First-principles data

At the r²SCAN+D3(BJ) level, ordered CdSe0.8Te0.2 (space group Imm2, No. 44) shows a calculated lowest direct bandgap of 0.859 eV. When CdSe0.8Te0.2 (alloy, P63mc) is measured, the band gap is 1.56 eV (film, optical absorption).
According to DFT-PBE, Al1 B3 N4 (space group P3m1, No. 156) (+2% biaxial strain in the (11-20) plane, other dimensions held) has a hole effective mass (harmonic mean over directions) of 0.941 m0, a strain energy of 12.72 meV per atom and an average in-plane stress (tensile positive) of 14.77 GPa.
According to TPSS, h-boron nitride (space group P6_3/mmc, No. 194) has an effective mass of electrons of 0.52 m0.
According to DFT (LDA), Br3 Li6 N1 (space group Fm-3m, No. 225) has a ΔE relative to I4/m of 32.99 meV per atom.
At the SevenNet-0 (machine-learned potential) level, Hf2ZrNbN4 (space group P2/m) shows a bulk modulus of 283 GPa.
According to DFT-PBE, Ge1 Si1 W1 (space group I4mm, No. 107) (+2.25% shear strain between [100] and [001]) has a density of states N(E) averaged over approximately EF ± 0.2 eV of 0.183 states/eV per atom, a mean magnitude of the group velocity on the Fermi surface of 4.733 10⁵ m/s, a strain energy of 3.922 meV per atom and a shear stress τ of 3.797 GPa.
At the r²SCAN+D3(BJ)+SOC level, ordered AlTe0.25Se0.25S0.5 (space group P3m1, No. 156) shows a volume of 25 A^3/atom.
According to DFT-PBE, ordered In0.4Ga0.6P0.8As0.2 (space group Imm2, No. 44) (+1.6% biaxial strain in the (010) plane, other dimensions held) has a calculated bandgap of 0.4 eV.